vdW-DF predicts that stannite-type Cu2HgSnS4 (+2% uniaxial deformation along [110]) has a computed VBM–CBM gap of 0.0 eV. In experiments on unstrained Cu2HgSnS4 (I-42m), the band gap is 0.83 eV (powder, UV/Vis/NIR diffuse reflectance).